Computed values

formula; symmetry; system; method; remark; result; measured
Bi2 Co1 Hf6; No. 189; +1.5% equibiaxial strain in (0001); DFT (PBE); -; "lattice constant a 7.982 Å; lattice constant c 3.586 Å; density 12.99 g/cm³; mean distance to the nearest neighbour 2.850 Å; shortest distance from Hf to its first shell of neighbours 2.593 Å; longest distance from Hf to its first shell of neighbours 3.586 Å"; unstrained Bi2 Co1 Hf6 (P-62m): a = 7.778, c = 3.626 Å (polycrystal, powder XRD)
PtCrO2; C2/m; -; MACE-MPA-0 (machine-learned potential); doubtful; volume 11.9 Å³ per atom; -
CdGeCl6; -; sheet, on the lattice of CdSiCl6; DFT (PBE); without LO-TO splitting; top optical phonon 325 cm⁻¹; -
Al3 Ga5 Se8; No. 156; sheared by +3.38% between the [11̄00] and [0001] axes; PET-OMAD-S+D3(BJ) (machine-learned potential); -; "energy relative to the unstrained cell 0.999 meV/atom; shear stress 0.399 GPa"; -